Computed values

[Boltzmann equation in PET-MAD, on a structure that the potential relaxed and DFT didn't] Cs2CuCdGaS4 in Cc, monoclinic, temperature: 300: mean lattice thermal conductivity at 300 K by the Boltzmann equation in a learned potential = 0.40 W/(m K), lattice thermal conductivity in its best direction at 300 K by the Boltzmann equation in a learned potential = 0.45 W/(m K), lattice thermal conductivity in its worst direction at 300 K by the Boltzmann equation in a learned potential = 0.32 W/(m K), ratio of the best direction's lattice thermal conductivity to the worst's at 300 K by the Boltzmann equation in a learned potential = 1.39, mean lattice thermal conductivity with one isotope of each element at 300 K by the Boltzmann equation in a learned potential = 0.40 W/(m K), mean width of the phonons, as a share of their frequency, at 300 K by the Boltzmann equation in a learned potential = 6.68 %
[r²SCAN] Nb6PtAl in Pm-3, cubic, (211) face: surface energy = 2.32 J/m²
[r2SCAN, for the best-conducting or the mean polarisation] TiNb3O8 in P-4m2: energy of the lowest plasmon for the best-conducting or the mean polarisation = 2.22 eV
[r2SCAN+rVV10] LiSrGaAl2N4 in P4_2/m, tetragonal: calculated band gap = 3.30 eV
[r2SCAN+rVV10] Ge3TeSe2 in C2/m, monoclinic: lowest optical vibration at Γ = 62 cm⁻¹, highest vibration at Γ, without the longitudinal shift = 243 cm⁻¹
[r²SCAN] RbKCdSn in Pmmn: energy of formation = -0.28 eV per atom
[r2SCAN+U] α′-NaV2O5: net moment = 0.00 μB per atom
[r2SCAN+rVV10] In2ZrS5 in P-3m1, trigonal: bulk modulus = 39 GPa
[r²SCAN] Li3Ti3Ta2Co5Ge5 in R3m, rhombohedral: calculated least direct gap = 1.29 eV
[GGA-PBEsol] Zr9S2 in P2_1/c, monoclinic, wavelength: 633, thickness: 10: least plasma energy over polarisations = 1.64 eV, ratio of the second-greatest to the greatest of the three principal plasma energies = 0.88, reflectance at 633 nm = 60 %, plasmonic quality −ε1/ε2 at 633 nm = 0.11, lightness L* = 81, redness a* = 0.00
[r2SCAN's bands fitted to HSE06's (with spin-orbit coupling)] SrPt2As2 in P2_1/c, monoclinic, temperature: 600, bands: hse06, carriers: electrons, doping: 19: band gap of the bands used, in HSE06 with spin-orbit coupling = 0.69 eV
[r²SCAN] Ta2V3Ge in P6_3/mmc, hexagonal: phonon-limited resistivity at 300 K along the best direction in r2SCAN = 80.04 μΩ cm, ratio of the highest to the lowest resistivity by direction in r2SCAN = 1.67, phonon-limited resistivity at 77 K by Ziman's formula in r2SCAN = 15.70 μΩ cm, rise of the phonon-limited resistivity with temperature at 300 K in r2SCAN = 0.370 % per K, Drude lifetime of the electrons at 300 K in r2SCAN = 4.5 fs, plasma energy in r2SCAN = 3.15 eV
[r²SCAN] Tc2Os7C in P-6m2, hexagonal: density = 19.39 g/cm³, energy above competing phases = 48 meV/atom, cohesive energy = 7.71 eV/atom, states at Fermi level = 0.54 per eV per atom
[HSE] CuBe2AlO4 in P-3m1, trigonal, temperature: 300: lattice thermal conductivity in its best direction at 300 K by the Boltzmann equation in HSE06 = 101.39 W/(m K), mean lattice thermal conductivity with one isotope of each element at 300 K by the Boltzmann equation in HSE06 = 88.98 W/(m K), share of the heat-carrying phonons' scattering that is by four-phonon collisions at 300 K by the Boltzmann equation in HSE06 = 5.7 %, free path beyond which half of the heat is carried at 300 K by the Boltzmann equation in HSE06 = 52.6 nm, lattice thermal conductivity along a at 300 K by the Boltzmann equation in HSE06 = 101.39 W/(m K), lattice thermal conductivity along b at 300 K by the Boltzmann equation in HSE06 = 101.39 W/(m K)
[HSE06+D3] beta-Ga2O3 in C2/m, monoclinic: volume = 10.3 Å³ per atom [expt.: volume = 10.44 Å³/atom (273 K, diffraction)]
[r²SCAN] W4GeSi7 in P4/mmm, tetragonal: net moment = 0.00 μB per atom
[r2SCAN+rVV10] Hg5Se4S in R3m, rhombohedral: density = 7.93 g/cm³, energy above competing phases = 32 meV/atom, cohesive energy = 1.98 eV/atom, states at Fermi level = 0.01 per eV per atom
[r²SCAN] Ba9Pb16Zr8O25Se2S14 in I4/mmm, tetragonal: energy of formation = -2.30 eV per atom
[r2SCAN+D4] TiTe in P4/nmm, tetragonal: energy of formation = -0.79 eV per atom
[r²SCAN] LiBa4Ge2ON5 in P-1, triclinic: bulk modulus = 69 GPa
[Boltzmann equation in PET-MAD, on a structure that the potential relaxed and DFT didn't] CuPd3O4 in Pnnm, orthorhombic, temperature: 300: share of the lattice thermal conductivity that is tunnelling between modes at 300 K by the Boltzmann equation in a learned potential = 0.92 %, share of the heat-carrying phonons' scattering that is by four-phonon collisions at 300 K by the Boltzmann equation in a learned potential = 7.6 %, free path beyond which half of the heat is carried at 300 K by the Boltzmann equation in a learned potential = 112.0 nm, lattice thermal conductivity along a at 300 K by the Boltzmann equation in a learned potential = 35.16 W/(m K), lattice thermal conductivity along b at 300 K by the Boltzmann equation in a learned potential = 32.59 W/(m K), lattice thermal conductivity along c at 300 K by the Boltzmann equation in a learned potential = 39.41 W/(m K)
[HSE] BaPb4Se5 in I4/m, tetragonal: calculated band gap = 1.61 eV
[r2SCAN+rVV10] Rb9In4As7 in P-1, triclinic: shear modulus = 9 GPa, Young's modulus = 24 GPa
[TASK] Ca2ZnAs2 in Cmc2_1, orthorhombic: calculated excess of the least direct gap over the band gap in TASK = 0.14 eV
[r2SCAN+DMFT at 600 K with a fixed double counting, paramagnetic, with an assumed rate for phonons] V2Mn5Co2Al3 in I-4m2, double counting: fixed, bands: r2scan, kelvin: 600: resistivity at 600 K by DMFT = 293 μΩ cm, Seebeck coefficient at 600 K by DMFT = 29 μV/K
[r²SCAN] LiOsPt in P3m1, trigonal: bulk modulus = 172 GPa
[GGA-PBEsol] Y2Si7O2 in R-3m, rhombohedral: shear modulus = 60 GPa, Young's modulus = 150 GPa
[r2SCAN+rVV10] MgNiO3 in R-3, rhombohedral: volume = 9.2 Å³ per atom
[r²SCAN] BeHfO3 in R-3c, rhombohedral, (10-10) face: surface energy = 1.58 J/m²
[r2SCAN+rVV10] SnTe3O8 in Ia-3, cubic, (211) face: surface energy = 1.05 J/m²
[r²SCAN] ScSeS in P-1, triclinic: net moment = 0.00 μB per atom
[r²SCAN] Dy2MoO6 in P2/c, monoclinic (remark: 4f moments left out): net moment = 0.00 μB per atom